[r2SCAN] V12CuB36 (P2/m), no spin: volume per atom = 7.8 A^3/atom
[r2SCAN] SrLaPt (Pmmn): volume per atom = 37.5 A^3/atom
[HSE06] Th3AsN3 (R3m): volume per atom = 19.4 A^3/atom
[r2SCAN] BaAgO₂ (P4/mmm): volume per atom = 16.8 A^3/atom
[HSE06] MgBeS₂ (I4̄2d): volume per atom = 18.1 A^3/atom
[r2SCAN] Zn5SeS4 (I-4): volume per atom = 20.2 A^3/atom
[r2SCAN] GdAgSe₂ (R3̄m): volume per atom = 24.5 A^3/atom
[r2SCAN] FeCoSn₂ (P2/m): volume per atom = 17.7 A^3/atom
[r2SCAN+rVV10] Ti₂Se (P4/nmm), no spin: volume per atom = 18.1 A^3/atom [measured: Ti2Se (Pnnm): volume = 16.46 Å³/atom (diffraction)]
[r2SCAN] LiAuAl (P6̄m2): volume per atom = 16.4 A^3/atom
[r2SCAN] Y₂Ni₂Ga (Immm): volume per atom = 18.4 A^3/atom
[r2SCAN] Ag₂CuAsO₄ (P1): volume per atom = 13.5 A^3/atom